DFT results

At the r²SCAN level, TiTaNbC3 [P3m1] shows a volume per atom of 10.9 Å³/atom. At the MACE-MPA-0 (machine-learned potential) level, rutile niobium(IV) oxide shows a volume per atom of 12.2 Å³/atom. When NbO2 (I41/a) is measured, the volume is 11.59 Å³/atom (diffraction). At the GGA-PBEsol level, orthorhombic ordered Sn0.25Si0.75 [Pmn2_1] shows a volume per atom of 23.5 Å³/atom. At the GGA-PBE level, tetragonal lanthanum platinum germanide LaPtGe [I4_1md] shows a volume per atom of 23.3 Å³/atom. At the GGA-PBEsol level, hexagonal LaBr3 [P63/m] shows a volume per atom of 30.2 Å³/atom. In experiments on LaBr3 (P63/m), the volume is 30.98 Å³/atom (diffraction). According to MACE-MPA-0 (machine-learned potential), wurtzite aluminium arsenide [P6_3mc] has a volume per atom of 23.5 Å³/atom. As measured, AlAs (F-43m) has a volume of 22.67 Å³/atom (diffraction). According to PET-OMat-S (machine-learned potential), trigonal Co-Pd-Ni compound CoPdNi [P3m1] has a volume per atom of 12.5 Å³/atom. According to GGA-PBEsol, InGaPBi [P3m1] has a volume per atom of 28.1 Å³/atom. At the SevenNet-0 (machine-learned potential) level, LaLuTa2O8 [C2] (1 + 1 superlattice) shows a volume per atom of 13.0 Å³/atom. According to PET-OMat-S (machine-learned potential), rhombohedral Ir-Cu compound IrCu3 [R-3m] has a volume per atom of 12.8 Å³/atom. According to GGA-PBEsol, trigonal ordered Al0.5Ga0.5Sb [P3m1] (4 + 4 superlattice) has a volume per atom of 28.9 Å³/atom. According to PET-MAD-S 1.6 (machine-learned potential), hexagonal hafnium zirconium molybdenum nitride HfZrMo2N4 [P-6m2] (1 + 1 superlattice) has a volume per atom of 11.0 Å³/atom. According to r2SCAN+D3(BJ), trigonal Sb2TaNbC4 [P3m1] (2 + 2 superlattice) has a volume per atom of 18.4 Å³/atom. According to MACE-MPA-0 (machine-learned potential), trigonal sodium gallium aluminum oxide Na2GaAlO4 [P-3m1] has a volume per atom of 12.1 Å³/atom. According to GGA-PBE, TaWMo2As4 [Pmm2] has a volume per atom of 16.7 Å³/atom. At the MACE-MPA-0 (machine-learned potential) level, In2NaLiO2 [P4/mmm] (1 + 1 superlattice) shows a volume per atom of 15.4 Å³/atom.